DFT results

Formula  Space group  System  Method  Remark  Volume [Å³/atom]  lab value
PF4  P1  -  r²SCAN+D3(BJ)  -  14  -
monoclinic W3CrO12  Cm  -  PET-OMat-S (machine-learned potential)  -  14  -
tetragonal BaSr2Ca3  P4/mmm  biaxially strained by -2% in the (100) plane  r2SCAN  -  51  -
fct PtFe  -  -  MACE-MPA-0 (machine-learned potential)  not the ground state  14  volume = 13.70 Å³/atom (diffraction)
tetragonal cobalt monotelluride  I-4m2  -  r2SCAN  -  22  -
La4BiAs2Te  P2/m  -  r2SCAN  -  33  -
cubic Fe3CoN4  P-43m  -  PBEsol  -  9  -
rhombohedral Ga2NAs  R3m  biaxially strained by +1.6% in the (0001) plane  LDA  -  17  -